Calculated properties

Calculations on In8P7As in R3 (under uniaxial strain of -3.6% in the [0001] direction, other dimensions fixed) with PBE0@PBE (remark: doubtful: the step to a band edge, which was taken from another method's bands, may not hold here) yield a calculated band gap E_g of 0.4 eV.

Calculations on CuGaSTe in R3m with HSE yield a calculated band gap E_g of 1.0 eV.

Experimentally, unstrained LaLuO3 (perovskite, Pnma) has an optical gap of 5.6 eV. Calculations on LaLuO3 in P3m1 (+1.6% uniaxial strain along [0001]) with WC yield a calculated band gap E_g of 4.0 eV.

Experimentally, unstrained AlP (F-43m) has a band gap of 2.5 eV. Calculations on AlP in F-43m (in the unit cell of AlAs) with GW (G₀W₀@PBE) yield a calculated band gap E_g of 2.5 eV.